r²SCAN gives Ba2NbMoO6 (space group Fm-3m) an atomic volume of 13.7 Å3/atom.
r²SCAN predicts that Mg2InC (space group P4/mmm) has an atomic volume of 20.1 Å3/atom.
r²SCAN predicts that Be7Si2O11 (space group C222) has an atomic volume of 8.0 Å3/atom.
r2SCAN+U gives wurtzite CoO (space group P63mc) an atomic volume of 11.9 Å3/atom. Experiment gives CoO (Fm-3m) a volume of 9.71 Å³/atom (diffraction).
r²SCAN gives CoTcO3 (space group R32) an atomic volume of 10.6 Å3/atom.
r2SCAN+rVV10 gives alpha-GeS an atomic volume of 21.1 Å3/atom. When it is measured, the volume is 20.48 Å³/atom (diffraction).
r2SCANh predicts that GaAlN2 (space group Pmc2_1) has an atomic volume of 10.8 Å3/atom.
r2SCANh predicts that BaTa4O11 (space group P6_322) has an atomic volume of 13.4 Å3/atom.
r2SCAN+U gives CuRh2O3 (space group P3m1) an atomic volume of 11.9 Å3/atom.
r2SCANh gives YCoHfN3 (space group Pmmn) an atomic volume of 11.6 Å3/atom.
HSE gives Cs4MnFe3O8 (space group P2_1/m) an atomic volume of 18.8 Å3/atom.
r²SCAN predicts that ZrMoO5 (space group P2_1/c) has an atomic volume of 12.9 Å3/atom.
r2SCAN+rVV10 gives PbIn4Te3 (space group I4/mcm) an atomic volume of 30.5 Å3/atom.
r²SCAN gives Nd2O3 (space group I4/mmm) an atomic volume of 16.2 Å3/atom. Experimentally, Nd2O3 (P321) has a volume of 15.35 Å³/atom (diffraction).
r²SCAN gives Sr2Bi3RuO12 (space group P-1) an atomic volume of 14.1 Å3/atom.
r2SCAN+rVV10 predicts that BiGa2O5 (space group P2_1/c) has an atomic volume of 11.2 Å3/atom.
r2SCAN+rVV10 predicts that FeTe (space group I-4m2) has an atomic volume of 27.6 Å3/atom. In the lab, FeTe (P63/mmc) shows a volume of 17.67 Å³/atom (diffraction).
r2SCAN+rVV10 predicts that Ga2O2(SeO3) (space group Pbcm) has an atomic volume of 13.7 Å3/atom.
r²SCAN predicts that Cs2EuO2 (space group P-1) has an atomic volume of 45.8 Å3/atom.
r²SCAN gives CoPd7Si4 (space group P-6) an atomic volume of 13.9 Å3/atom.
r2SCAN+rVV10 predicts that YAu3S3 (space group P6_3/mmc) has an atomic volume of 23.1 Å3/atom.
r²SCAN gives AlPO4 (space group Fd-3m) an atomic volume of 9.3 Å3/atom. When AlPO4 (P3121) is measured, the volume is 12.86 Å³/atom (diffraction).
r2SCAN+rVV10 predicts that Mg3P2 (space group P4_2/nmc) has an atomic volume of 21.6 Å3/atom. When Mg3P2 (Pn-3m) is measured, the volume is 20.75 Å³/atom (diffraction).
optB86b-vdW gives TlAuSe2 (space group P4/mbm) an atomic volume of 26.8 Å3/atom.